| crystal | symmetry | system | theory | remark | calculated E$_{gap}$ [eV] | experiment |
|---|---|---|---|---|---|---|
| V$_{3}$N | #182 | - | optB86b-vdW | - | 0.00 | V3N (phase not stated): band gap = 0 eV (metallic, no gap) |
| alpha-SnSe | #62 | +2.25% shear, axes [010] and [100] | r²SCANh | doubtful: the cell may not be fully relaxed | 1.26 | unstrained SnSe (orthorhombic (GeS-type, Pnma)): band gap = 0.99 eV (single crystal, 20 K, x-polarised optical absorption) |